compound & space group & system & expt. & functional & remark & result \\
\hline
HfSnS3 & Pnma & - & volume = 23.42 Å³/atom (diffraction) & PET-MAD-S 1.6 (machine-learned potential) & - & volume 25 Å^3/atom \\
In2Sc3N5 & C2/m & - & - & MACE-MPA-0 (machine-learned potential) & - & volume 12 Å^3/atom \\
α-cristobalite GeO2 & P4_12_12 & neutral vacant germanium site, 24-atom supercell & - & PBEsol & doubtful & highest spin moment of any atom 0.809 Bohr magnetons \\
In3P2As & P3m1 & neutral vacant arsenic site, pure-element reservoirs, 24-atom supercell & - & r2SCAN & doubtful & defect formation energy 2.8 eV \\
AlGaIn2As4(010) surface & Cm & 6.3 Å thick film & - & PBE & - & theoretical energy band gap 0.5 eV \\
BiPtY & F-43m & neutral platinum-on-yttrium antisite defect, 24-atom supercell & - & PBEsol & - & theoretical gap between the highest occupied and lowest unoccupied levels 0.000 eV \\
PtZrHfS6 & - & nanosheet & - & PBE0@PBE & - & theoretical energy band gap 2.9 eV \\
r-Al2Ti(001) surface & - & 18.1 Å thick film & - & EAM (force field) & - & surface formation energy 1.1 J/m2 \\